Within DFT (r2SCAN), Ni$_2$AuSn$_4$ [R$\bar{3}$m] (external pressure of 4 GPa) is found to have a lattice parameter a of 4.188 Å, a lattice parameter c of 26.32 Å, a calculated density of 9.833 g/cc, a mean nearest-neighbour (NN) spacing of 2.609 Å, a shortest Ni–X distance (X in the first shell) of 2.572 Å and a d$_{max}$ from Ni to its first coordination shell of 2.677 Å. When Ni2AuSn4 (R-3m) at ambient pressure is measured, a = 4.226 Å (diffraction). Within DFT (PBEsol), magnesium diarsenate [P$\bar{1}$] is found to have a formation energy per atom of -1.94 eV atom⁻¹. Within HSE06+D3(BJ), C7H8S [P21] (+1.2% biaxial strain in the (010) plane) is found to have an electron band mass of 1.28 m_0. LiTlO [Pmmn] was studied in hybrid DFT (HSE06), where its lowest Γ-point phonon frequency excluding acoustic modes (imaginary reported as negative) equals 29.33 1/cm. BaFeSeO6 [P312] was studied in hybrid DFT (HSE06), where its net magnetic moment μ equals 0.22 μ_B/atom. C$_5$H$_9$NO$_6$S [P$\bar{1}$] (under uniaxial strain of +3% in the [001] direction) was studied in PET-OMAD-S+D3(BJ) (machine-learned potential), where its E$_{strain}$ equals 0.708 meV/atom and its applied uniaxial stress (σ > 0 for tension) equals 0.802 GPa. Within mBEEF, nickel(II) tungstate [P2/c] (under uniaxial strain of +3% in the [010] direction) is found to have a highest spin moment of any atom of 1.686 Bohr magnetons. Measurements on NiWO4 (P2/c) find an ordered moment of 2.25 μB (for Ni, by neutron diffraction, on a single crystal). Within PET-OMat-S (machine-learned potential), Zr$_2$AuAl$_3$ [R$\bar{3}$m] is found to have a bulk modulus K of 119 GPa.